DFT-LDA run on L10 PtZn, under 7.5 GPa (remark: without LO-TO splitting) finished: top zone-centre optical mode = 229 cm^-1
MACE-MPA-0+D3(BJ) (machine-learned potential) run on antifluorite disodium sulfide [Fm-3m, cubic], (001) plane strained biaxially by +2% finished: volume = 23 A^3/atom [measured: unstrained Na2S (Fm-3m): volume = 23.39 Å³/atom (diffraction)]
r²SCAN+D3(BJ) run on Zr3CN2 [P-3m1] finished: formation energy = -1.7 eV/atom
DFT (PBEsol) run on TiCoCuAl [P4mm, tetragonal] finished: bulk elastic modulus = 161 GPa
r²SCAN+rVV10 run on cubic Rb2GeF6 [Fm-3m], on the lattice of Rb2PdF6 finished: theoretical smallest valence-to-conduction band gap at the same k-point = 7.140 eV
optB86b-vdW run on B32 LiZn finished: bulk elastic modulus = 44 GPa
DFT (PBEsol) run on ZrTi2C3 [P-3m1] finished: bulk resistivity × MFP, c direction = 22.16 10⁻¹⁶ Ω m²
DFT-LDA run on D022 vanadium trialuminide [I4/mmm, tetragonal] finished: formation energy = -0.3 eV/atom [measured: formation enthalpy = -111 kJ/mol, or -0.288 eV per atom (at 298 K, by calorimetry)]
DFT (PBE) run on fluorite-type PtGa2 finished: volume = 18 A^3/atom [measured: volume = 17.21 Å³/atom (diffraction)]
PET-OMat-S (machine-learned potential) run on SrCAs2 [R-3m] (remark: without LO-TO splitting) finished: top zone-centre optical mode = 1074 cm^-1
DFT (PBEsol) run on indium oxyfluoride [R-3m, rhombohedral] finished: theoretical smallest valence-to-conduction band gap at the same k-point = 1.864 eV
AM05 run on CuAu-ordered In0.5Ga0.5P, (001) plane strained biaxially by -2% finished: volume = 22 A^3/atom
DFT (PBEsol) run on rock-salt NaF [Fm-3m] finished: directionally averaged hole effective mass (harmonic mean) = 2.341 m_0
mBJ run on antifluorite disodium oxide, under 10 GPa finished: theoretical bandgap = 5.8 eV
PET-OMat-S (machine-learned potential) run on MoCoNiCu [I-4m2, tetragonal] (remark: without LO-TO splitting) finished: top zone-centre optical mode = 259 cm^-1
GW (G0W0@PBE) run on CaF2 [Fm-3m], +2% biaxial strain in the (111) plane, other dimensions held finished: theoretical smallest valence-to-conduction band gap at the same k-point = 10.66 eV [measured: unstrained CaF2 (fluorite, Fm-3m): smallest direct gap = 11.7 eV (single crystal, Γ15-Γ1 interband transition, above exciton peak, reflection spectra)]
r2SCAN meta-GGA run on CuAl2 [P-3m1] finished: bulk resistivity × MFP, c direction = 14.23 10⁻¹⁶ Ω m²
DFT (PBE) run on half-Heusler titanium nickel tin [F-43m, cubic] finished: electron effective mass = 0.79 m_0 [measured: electron mass = 1.9 m_e (half-Heusler, polycrystal, 1.3e+19 carriers per cm³, 298 K, density-of-states, derived from Seebeck coefficient and carrier density, minor Ti6Sn5 and Sn phases, Seebeck and Hall)]
DFT-LDA run on ZnTe [F-43m], -1.2% biaxial strain in the (001) plane finished: electron effective mass = 0.08 m_0 [measured: unstrained ZnTe (F-43m): electron mass = 0.13 m_e]
DFT-LDA run on cubic zinc(II) sulfide, (001) plane strained biaxially by +2.4% finished: directionally averaged hole effective mass (harmonic mean) = 0.330 m_0, strain energy = 6.502 meV per atom, ⟨σ_∥⟩ (tension positive) = 2.277 GPa [measured: unstrained ZnS (zincblende, F-43m): hole mass = 0.59 m_e (300 K)]
DFT (PBEsol) run on A-lanthanum(III) oxide (remark: without LO-TO splitting) finished: top zone-centre optical mode = 439 cm^-1 [measured: highest zone-centre phonon = 408 cm⁻¹ (single crystal, Raman spectroscopy)]
DFT (PBEsol) run on dicalcium nitride [R-3m, rhombohedral] finished: N(E) within ~0.2 eV of E_F = 0.302 states/eV per atom, mean Fermi speed = 4.569 10⁵ m/s, G_H = 15.74 GPa, modulus of elasticity (Hill average) = 41.27 GPa, elastic tensor component C11 = 105.2 GPa, elastic tensor component C12 = 29.68 GPa
r2SCAN meta-GGA run on tetragonal BaO2 [I4/mmm], at 2.5 GPa finished: theoretical smallest valence-to-conduction band gap at the same k-point = 2.615 eV
DFT-LDA run on AgCuAl [F-43m, cubic] finished: elastic tensor component C44 = 9.03 GPa, Voigt-Reuss-Hill Poisson ratio ν_VRH = 0.455, polycrystalline P-wave velocity = 4.257 km/s, polycrystalline transverse sound velocity = 1.227 km/s, Debye temperature from elastic constants = 165.3 K